Computed values

PW91 gives TaNbV2N4 (No. 25) ((001) plane strained biaxially by +3%) a density of states within about 0.2 eV of the Fermi level of 0.103 states/eV per atom. Measurements on PtFe3 (Pm-3m) find an ordered moment of 2.7 μB (for Fe). WC predicts that PtFe3 (No. 123) has a density of states within about 0.2 eV of the Fermi level of 0.968 states/eV per atom, a spin polarisation near the Fermi level of -53.29 % and a largest spin moment on one atom of 2.740 μB. PBE predicts that Cu2GaN2I (No. 119) has a density of states within about 0.2 eV of the Fermi level of 0.376 states/eV per atom. AM05 gives Co4InAlB4 (No. 65) a density of states within about 0.2 eV of the Fermi level of 0.572 states/eV per atom. PW91 predicts that InGaNAs (R3m) (+2% uniaxial strain along [0001], other dimensions held) has a density of states within about 0.2 eV of the Fermi level of 0.122 states/eV per atom. PBEsol gives WP (No. 109) (uniaxial [100] strain of +3%, laterally clamped) a density of states within about 0.2 eV of the Fermi level of 0.542 states/eV per atom, a mean Fermi velocity of 4.730 10⁵ m/s, an energy relative to the unstrained cell of 16.08 meV/atom and a uniaxial stress, positive in tension of 11.80 GPa. LDA predicts that Si2CGe (No. 160) ((0001) plane strained biaxially by -1%) has a density of states within about 0.2 eV of the Fermi level of 0.203 states/eV per atom. TPSS predicts that ZrHfSiGe (No. 47) (with the lattice vectors of ZrTiSiGe) has a density of states within about 0.2 eV of the Fermi level of 0.415 states/eV per atom and a mean Fermi velocity of 4.257 10⁵ m/s. LDA gives SbBN2 (Pmmn) a density of states within about 0.2 eV of the Fermi level of 0.260 states/eV per atom. PBEsol predicts that Li2Ni3Ga (No. 166) ((10-10) plane strained biaxially by +1%) has a density of states within about 0.2 eV of the Fermi level of 0.602 states/eV per atom, an energy relative to the unstrained cell of 1.540 meV/atom and a mean in-plane stress, positive in tension of 2.013 GPa. PBEsol gives Ti3V3GeSi2 (P-62m) a density of states within about 0.2 eV of the Fermi level of 1.024 states/eV per atom, a spin polarisation near the Fermi level of 40.40 % and a largest spin moment on one atom of 0.484 μB. PBEsol gives ordered MnTe0.75Se0.25 (No. 221) (remark: not the ground state) a density of states within about 0.2 eV of the Fermi level of 0.688 states/eV per atom, a spin polarisation near the Fermi level of -37.36 % and a largest spin moment on one atom of 3.938 μB. LDA predicts that TaMo3CN (No. 8) ((001) plane strained biaxially by +1.5%) has a density of states within about 0.2 eV of the Fermi level of 0.597 states/eV per atom. PBEsol predicts that L12 Pt3Sn (Pm-3m) has a density of states within about 0.2 eV of the Fermi level of 0.300 states/eV per atom and a mean Fermi velocity of 3.087 10⁵ m/s. optB86b-vdW gives BaHg (No. 221) (+2% biaxial strain in (001), no Poisson relaxation) a density of states within about 0.2 eV of the Fermi level of 0.722 states/eV per atom, a mean Fermi velocity of 6.475 10⁵ m/s and a mean in-plane stress, positive in tension of 1.273 GPa. LDA predicts that YInN2 (No. 123) (remark: doubtful) has a density of states within about 0.2 eV of the Fermi level of 0.030 states/eV per atom. PBE predicts that TiTaWMo (No. 35) (+1.6% biaxial strain in (010), no Poisson relaxation) has a density of states within about 0.2 eV of the Fermi level of 1.175 states/eV per atom, an energy relative to the unstrained cell of 11.77 meV/atom and a mean in-plane stress, positive in tension of 6.776 GPa. PBE predicts that a sheet of NbSe2 (-1% uniaxial strain along a shortest lattice vector) has a density of states within about 0.2 eV of the Fermi level of 0.902 states/eV per atom, an energy relative to the unstrained cell of 0.920 meV/atom and a uniaxial stress, positive in tension of -0.786 N/m. MS2 gives TiWCo4 (No. 216) a density of states within about 0.2 eV of the Fermi level of 0.894 states/eV per atom, a spin polarisation near the Fermi level of 31.08 % and a largest spin moment on one atom of 1.295 μB. LDA predicts that PtNi3GeSi3 (Pm) (+3% uniaxial strain along [001], other dimensions held) has a density of states within about 0.2 eV of the Fermi level of 0.368 states/eV per atom. r2SCAN gives HfZrTiN3 (No. 44) (uniaxial strain ∥ [100]: -0.8%) a density of states within about 0.2 eV of the Fermi level of 0.387 states/eV per atom, an energy relative to the unstrained cell of 0.876 meV/atom and a uniaxial stress, positive in tension of -3.185 GPa. In the lab, Cu (Fm-3m) shows a shear modulus of 44.1 GPa (polycrystal, 298 K, annealed), a Young's modulus of 124 GPa (wire), a C11 of 168 GPa (fcc, single crystal) and a C12 of 119.9 GPa (fcc, single crystal, 298 K, adiabatic). PBE gives Cu a density of states within about 0.2 eV of the Fermi level of 0.305 states/eV per atom, a mean Fermi velocity of 10.89 10⁵ m/s, a shear modulus (Hill average) of 50.13 GPa, a Young's modulus (Hill average) of 134.1 GPa, an elastic constant C11 of 172.5 GPa and an elastic constant C12 of 120.8 GPa. MS2 predicts that ordered Hf0.25Zr0.75Si (No. 6) (shear strain of +3.6% between the [100] and [010] directions) has a density of states within about 0.2 eV of the Fermi level of 0.240 states/eV per atom. AM05 predicts that NbPtTe4 (P2/m) has a density of states within about 0.2 eV of the Fermi level of 0.642 states/eV per atom.